First-principles data

molybdenum monophosphide (MoP) (P-6m2), +2% biaxial strain in the (0001) plane by GGA-PBEsol => mean atomic volume 15 Å3/atom; vs expt.: unstrained MoP (P-6m2): volume 14.35 Å³/atom (diffraction)
Eu2SeTe (R-3m), +0.8% biaxial strain in the (0001) plane by SevenNet-l3i5 (machine-learned potential) => mean atomic volume 33 Å3/atom
SiGa (I-4m2) by r²SCAN => mean atomic volume 17 Å3/atom
CoMoSi (F-43m), -2% biaxial strain in the (001) plane by GGA-PBEsol => mean atomic volume 14 Å3/atom